First-principles data

C$_2$CsKPt [P3m1] by DFT-PBEsol (remark: doubtful) => mean electronic relative permittivity 7.338
AlInN$_4$Sc$_2$ [Pmm2] by DFT-PBEsol => mean electronic relative permittivity 8.540, long-wavelength refractive index (mean over directions) 2.922
InN$_4$Sc$_2$Y [Pmm2] by DFT (LDA) (remark: doubtful) => mean electronic relative permittivity 11.12, long-wavelength refractive index (mean over directions) 3.335
AuK$_2$Sb [Cmcm] by DFT-PBE (remark: doubtful) => mean electronic relative permittivity 7.716, long-wavelength refractive index (mean over directions) 2.778
Sc3Al2InN6 [Pmm2] by DFT-PBEsol (remark: doubtful) => mean electronic relative permittivity 8.616, long-wavelength refractive index (mean over directions) 2.935
Li2BiAsO6 [R3] by DFT-PBE => mean electronic relative permittivity 4.536, long-wavelength refractive index (mean over directions) 2.130
GeO$_7$ScSiY [P1] by DFT-PBEsol => mean electronic relative permittivity 3.589, long-wavelength refractive index (mean over directions) 1.894
CsH$_2$NaO$_2$ [Pm] by DFT-PBE => mean electronic relative permittivity 2.259, long-wavelength refractive index (mean over directions) 1.503
GeN$_2$OTi [Cm] by DFT-PBEsol => mean electronic relative permittivity 5.864, long-wavelength refractive index (mean over directions) 2.422
Ge$_2$N$_4$O$_2$SiTi [P1] by DFT-PBEsol => mean electronic relative permittivity 4.387
Be$_6$S$_5$Te [Cm] by DFT-PBEsol => mean electronic relative permittivity 5.900, long-wavelength refractive index (mean over directions) 2.429
C$_2$HfSi [P3m1] by DFT-PBE => mean electronic relative permittivity 11.63, long-wavelength refractive index (mean over directions) 3.410
ordered AlTe$_{0.5}$Se$_{0.5}$ [P-6m2] by PBE+D3(BJ) (remark: doubtful) => mean electronic relative permittivity 7.639
antifluorite Li$_2$Se [Fm-3m] by DFT-PBEsol => mean electronic relative permittivity 4.408, long-wavelength refractive index (mean over directions) 2.099, birefringence (extraordinary less ordinary index) 0.000
WZ AlAs by DFT-PBE => mean electronic relative permittivity 9.464; vs experiment: AlAs (zincblende, F-43m): electronic permittivity = 8.48
Ge4SnSiN8 [R3m] by DFT-r2SCAN => mean electronic relative permittivity 6.265, long-wavelength refractive index (mean over directions) 2.503
Cd$_2$Mg$_3$Te$_6$Zn [P31m] by DFT-PBEsol (remark: doubtful) => mean electronic relative permittivity 7.037, long-wavelength refractive index (mean over directions) 2.653
cubic perovskite KZnF3 [Pm-3m] by PBE+D2 => mean electronic relative permittivity 2.357, long-wavelength refractive index (mean over directions) 1.535, birefringence (extraordinary less ordinary index) 0.000; vs experiment: electronic permittivity = 2.17 (single crystal, infrared reflectivity at room temperature), refractive index = 1.53 (at 589 nm)
BaCaH$_{18}$Re$_2$ [P-3m1] by DFT-PBE => mean electronic relative permittivity 4.036
Al$_2$As$_3$K$_4$Na$_2$P [Cm] by DFT-PBE => mean electronic relative permittivity 6.517, long-wavelength refractive index (mean over directions) 2.553
GeHf$_2$O$_8$Si [Immm] by DFT-PBE => mean electronic relative permittivity 4.523, long-wavelength refractive index (mean over directions) 2.127
AlBN$_2$ [P-4m2] by PBEsol+D3(BJ) => mean electronic relative permittivity 4.877
ordered GaP$_{0.5}$As$_{0.5}$ [Pmc2$_1$] by DFT-PBEsol (remark: doubtful) => mean electronic relative permittivity 11.69, long-wavelength refractive index (mean over directions) 3.419
Sn2GeSiO8 [C2] by r²SCAN+D3(BJ)-ATM => mean electronic relative permittivity 2.850, long-wavelength refractive index (mean over directions) 1.688
Al$_2$InO$_6$Sc [R3] by DFT-PBEsol => mean electronic relative permittivity 4.127, long-wavelength refractive index (mean over directions) 2.031, birefringence (extraordinary less ordinary index) -0.017
CoIn$_2$Na$_3$O$_6$ [C2/m] by DFT-PBEsol (remark: doubtful) => mean electronic relative permittivity 4.949, long-wavelength refractive index (mean over directions) 2.225
ordered Hf$_{0.75}$Ti$_{0.25}$O$_2$ [Immm] by DFT-PBEsol => mean electronic relative permittivity 5.429, long-wavelength refractive index (mean over directions) 2.330
Sr4Se3S [Pm-3m] by DFT-PBEsol => mean electronic relative permittivity 5.277, long-wavelength refractive index (mean over directions) 2.297, birefringence (extraordinary less ordinary index) 0.000
ordered SiSe$_{0.5}$S$_{1.5}$ [Cm] by PBE+D3(BJ) => mean electronic relative permittivity 4.528, long-wavelength refractive index (mean over directions) 2.128
K5NaAu2O2 [I4/mmm] by DFT-PBEsol (remark: doubtful) => mean electronic relative permittivity 4.979
RbNaF2 [P4/mmm] by DFT-PBEsol => mean electronic relative permittivity 2.038, long-wavelength refractive index (mean over directions) 1.428, birefringence (extraordinary less ordinary index) -0.006
Ge$_2$HfO$_8$Si [Cmmm] by DFT-PBEsol => mean electronic relative permittivity 4.384, long-wavelength refractive index (mean over directions) 2.094